Computed values

According to r2SCAN meta-GGA, Sn-site Cd (Cd_Sn) in Rh3Sn (#139) (site fraction 1/8) has a lattice parameter a of 3.990 angstrom, a lattice parameter c of 7.608 angstrom, a doped-site bond distance d_avg, averaged over the 12 nearest neighbours of 2.790 angstrom and a per-atom volume change ΔV/V_0 of -0.117 %. According to DFT (PBEsol), TiO2(B) (C2/m) has a lattice parameter a of 12.16 angstrom, a b-axis lattice constant of 3.730 angstrom and a lattice parameter c of 6.533 angstrom. Measurements on TiO2 (C2/m) find a = 12.179, b = 3.741, c = 6.525 Å (powder, diffraction, on the paper's own axes). At the r2SCAN meta-GGA level, Mn substituting for W in CaWO4 (C2/c) (1 in 4) shows a lattice parameter a of 7.347 angstrom, a b-axis lattice constant of 11.44 angstrom, a lattice parameter c of 5.197 angstrom, a doped-site bond distance d_avg, averaged over the 4 nearest neighbours of 1.648 angstrom and a per-atom volume change ΔV/V_0 of -0.928 %. At the r2SCAN meta-GGA level, Ni-site Fe (Fe_Ni) (site 2 of 3) in Hf2PdNi3Al2 (#115) (site fraction 1/12) shows a lattice parameter a of 4.321 angstrom, a lattice parameter c of 6.179 angstrom, a doped-site bond distance d_avg, averaged over the 8 nearest neighbours of 2.619 angstrom and a per-atom volume change ΔV/V_0 of -0.200 %. According to DFT (PBEsol), Tl4SSe (#2) has a lattice parameter a of 4.306 angstrom, a crystal density of 8.554 g/cm3, an average distance from each atom to its closest neighbor of 2.918 angstrom and an average distance from Se to its 6 nearest neighbors of 2.998 angstrom. According to r2SCAN meta-GGA, Ga3BN2As2 (P1) has a lattice parameter a of 3.455 angstrom, a b-axis lattice constant of 5.968 angstrom, a lattice parameter c of 6.625 angstrom, a crystal density of 5.640 g/cm3, an average distance from each atom to its closest neighbor of 1.913 angstrom and an avg. NN distance (B) of 1.561 angstrom. At the r2SCAN meta-GGA level, Te-site Bi (Bi_Te) (site 2 of 3) in Mg2Cd3Se2Te3 (#8) (site fraction 1/9) shows a lattice parameter a of 14.97 angstrom, a b-axis lattice constant of 4.381 angstrom, a lattice parameter c of 11.06 angstrom, a doped-site bond distance d_avg, averaged over the 4 nearest neighbours of 2.849 angstrom and a per-atom volume change ΔV/V_0 of 0.265 %. According to r2SCAN meta-GGA, Ca2IrRh3 (R-3m) has a lattice parameter a of 5.343 angstrom and a lattice parameter c of 12.90 angstrom.